Compound, Space group, Case, Method, Remark, Result, experiment
In3AlAs4, R3m, -, PBE+D3(BJ), -, mean atomic volume 27.3 Å³/atom, -
CuAu-ordered GaP0.5As0.5, -, -, PET-OMAD-S (machine-learned potential), without LO-TO splitting, ω_max(Γ) 340 cm-1, -
Si5Ge3Sn2, R3m, -1.5% biaxial strain in the (0001) plane, DFT (PBEsol), -, average DOS within approximately ±0.2 eV of the Fermi level 0.083 states/eV per atom, -
WMoSe2Te2, P-6m2, -, PBE+D3(BJ), -, theoretical minimum vertical band gap 0.878 eV, -
hexagonal ScN (scandium mononitride), P-6m2, -, MACE-MPA-0 (machine-learned potential), -, mean atomic volume 12.1 Å³/atom, ScN (Fm-3m): volume 11.46 Å³/atom (diffraction)
rhombohedral Al2Ga2NP3, R3m, -, MACE-MPA-0 (machine-learned potential), -, mean atomic volume 18.6 Å³/atom, -
cubic AsO3Pb, Fm-3m, external pressure of 2 GPa, MACE-MPA-0 (machine-learned potential), -, mean atomic volume 13.1 Å³/atom, -
rhombohedral ordered AlP0.5Sb0.5, R3m, -, HSE06 hybrid DFT, -, theoretical minimum vertical band gap 1.132 eV, -
Cu4InBi, P-6m2, at 12 GPa, PBE+D3(BJ), -, theoretical band-gap energy 0.00 eV, -
rhombohedral Fe3O6S, R3, -, HSE06 hybrid DFT, -, magnetic moment 0.40 Bohr magnetons per atom, -
ReO3-type tungstic oxide, -, -, GW (G0W0 from LDA), -, theoretical minimum vertical band gap 2.392 eV, "WO3 (P21/c): smallest direct gap 3.5 eV (direct optical gap, photoelectrochemical)"
MoS2 (molybdenum(IV) sulfide), -, "2D form, +0.8% in-plane uniaxial strain perpendicular to the shortest lattice vector", DFT (PBE), -, theoretical band-gap energy 1.58 eV, -